formula & symmetry & system & method & remark & result & measured \\
\hline
RhZrLiGe & F$\bar{4}$3m, #216 & - & MS1 & doubtful & mean electron effective mass 4.72 m_e & - \\
CdSrBaP$_2$ & Cmc2$_1$, #36 & - & DFT-PBEsol & doubtful & mean electronic relative permittivity 9.900; long-wavelength refractive index (mean over directions) 3.147 & - \\
ZnSiPAs & Cc, #9 & - & MACE-MPA-0 (machine-learned potential) & - & shear modulus (Hill average) 36.82 GPa; Young's modulus (Hill average) 96.12 GPa; Poisson's ratio (Hill average) 0.305; longitudinal speed of sound in a polycrystal 5.746 km/s; transverse speed of sound in a polycrystal 3.043 km/s; elastic Debye temperature 368.1 K & - \\
fluorite-type SiO2 & Fm-3m & - & DFT-PBEsol & - & formation energy -1.76 eV/atom & SiO2 (amorphous): formation enthalpy -3.1213 eV/atom (298.15 K) \\
cooperite (platinum monosulfide) & - & under +2.25% shear between [110] and [001] & DFT (r2SCAN) & - & lowest optical phonon at the zone centre (negative if imaginary) 107.9 cm⁻¹ & - \\
TlMoOCl$_4$ & C2, #5 & (100) plane strained biaxially by +1.5% & rVV10 & - & volume 24.3 Å³/atom & - \\
Cd$_2$Mg$_3$Sr & P6/mmm, #191 & - & rev-vdW-DF2 & - & formation energy -0.20 eV/atom & - \\
Li2IrGa & F-43m & - & AM05 & - & volume 13.0 Å³/atom & Li2IrGa (Fm-3m): volume 13.77 Å³/atom (diffraction) \\